{"formula": "ordered Ga₀.₂Al₀.₈N", "sg": "No. 87", "case": "uniaxially strained by +0.5% along [001]", "xc": "GW (G₀W₀@r²SCAN)", "calculated smallest direct gap [eV]": 5.607}
{"formula": "SnHfO₃", "sg": "No. 11", "case": "at the lattice parameters of PbHfO₃", "xc": "DFT (LDA)", "calculated smallest direct gap [eV]": 2.366}
{"formula": "GeSb₂Se₄", "sg": "No. 166", "xc": "DFT-HSE06", "calculated smallest direct gap [eV]": 0.419}
{"formula": "GaAl₂B₂N₅", "sg": "No. 8", "case": "[001], [010] shear strain component = +1.8%", "xc": "DFT (LDA)", "calculated smallest direct gap [eV]": 3.008}
{"formula": "Mg₃Zn₃S₄Te₂", "sg": "No. 156", "xc": "HISS", "calculated smallest direct gap [eV]": 1.475, "hole mass (harmonic mean over directions) [m_e]": 0.427}
{"formula": "LaBiSc₂O₆", "sg": "No. 146", "case": "at the lattice parameters of LaBiAl₂O₆", "xc": "CAM-B3LYP+SOC", "calculated smallest direct gap [eV]": 6.179}
{"formula": "TaVN2", "sg": "P31m", "case": "on the lattice of TaNbN2", "xc": "HISS", "remark": "doubtful", "calculated smallest direct gap [eV]": 0.665}
{"formula": "Li3Sb", "sg": "Fm-3m", "case": "+3% biaxial strain in the (001) plane, other dimensions held", "lab value": "Li3Sb (Fm-3m): smallest direct gap 3.1 eV (film, optical)", "xc": "DFT-HSE06", "calculated smallest direct gap [eV]": 2.688}
{"formula": "NaAlSe₂O₈", "sg": "No. 12", "xc": "DD-r²SCANH", "calculated smallest direct gap [eV]": 7.932}
{"formula": "Cs₅AuCl₄", "sg": "No. 139", "xc": "PBEsol+D3", "calculated smallest direct gap [eV]": 2.589}
{"formula": "In₂Al₂PAs₃", "sg": "No. 160", "case": "[11̄00], [112̄0] shear strain component = +2.25%", "xc": "r²SCAN+D3(BJ)-ATM", "calculated smallest direct gap [eV]": 1.183}
{"formula": "Mg₃SnTe₄", "sg": "No. 121", "xc": "DFT-HSE06", "calculated smallest direct gap [eV]": 2.121, "hole mass (harmonic mean over directions) [m_e]": 0.599}